Simulation summary

crystal, space group, case, functional, remark, result, measured
S1 Te1 Tl1 Y1, "R3m, No. 160", -, LDA, -, calculated band gap 0.76 eV, -
Cu2 Na1 Rb1 Se2, "P3̄m1, No. 164", -, PET-OMat-S (machine-learned potential), -, atomic volume 23.5 Å³ per atom, -
Al2 Sc1 Si1, "Cmcm, No. 63", -, PET-MAD-S 1.6 (machine-learned potential), -, lowest zone-centre optic mode frequency (negative when imaginary) 104.9 1/cm, -
delafossite silver aluminate, "R3̄m, No. 166", -0.8% biaxial strain in the (0001) plane, r²SCAN, -, length of lattice vector a 2.856 angstrom; lattice constant c 18.42 angstrom; D_calc 6.387 g/cm³; average nearest-neighbour interatomic distance 1.959 angstrom; minimum distance from O to its nearest neighbors 1.908 angstrom; longest O–neighbour distance in the first coordination sphere 2.110 angstrom, "unstrained AgAlO2 (3-layer polytype, R-3m): a = 2.887, c = 18.316 Å (powder XRD)"
H4 P3 Ra4 Sb1, "R3m, No. 160", -, GGA-PBEsol, -, θ_D from the mean sound velocity 181.4 K, -
Bi1 Br6 Mg1 Rb1, "P312, No. 149", -, HSE, -, D_calc 3.824 g/cm³; average nearest-neighbour interatomic distance 2.803 angstrom; length of lattice vector a 7.217 angstrom; lattice constant c 7.683 angstrom; avg. NN distance at the Rb site (6 neighbors) 3.500 angstrom, -
In1 S3 Sb1, "Cmc2₁, No. 36", +1.2% uniaxial strain along [010], rVV10, without LO-TO splitting, ω_max(Γ) 294 1/cm, -
Cu1 Ga1 Sr1 Zn1, "R3m, No. 160", -, GGA-PBEsol, doubtful, "Drude ħω_p (c-axis component) 3.412 eV; bulk resistivity × MFP, c direction 24.02 10⁻¹⁶ Ω m²", -
As1 Bi1 Hf1, "P4/nmm, No. 129", -, optB88-vdW, -, atomic volume 25.0 Å³ per atom, -
Al6 Ge2 Pt1, "P6̄2m, No. 189", -, PET-OMAD-S (machine-learned potential), -, elastic tensor component C44 37.59 GPa; polycrystalline Poisson's ratio ν (Hill average) 0.306; longitudinal wave velocity of the polycrystalline aggregate 5.138 km s⁻¹; polycrystalline transverse sound velocity 2.715 km s⁻¹; θ_D from the mean sound velocity 353.6 K, -
Mg1 O2 Zn1, "P4/mmm, No. 123", -1.5% uniaxial strain along [110], BEEF-vdW, -, ΔE vs. the undeformed cell 1.279 meV per atom; longitudinal stress in uniaxial tension (+) or compression (−) -2.620 GPa, -
4H-tin disulfide, -, -, r²SCAN+D3(BJ), without LO-TO splitting, ω_max(Γ) 364 1/cm, "SnS2 (P-3m1): highest zone-centre phonon = 339 cm⁻¹ (single crystal, room-temperature far-infrared reflectivity)"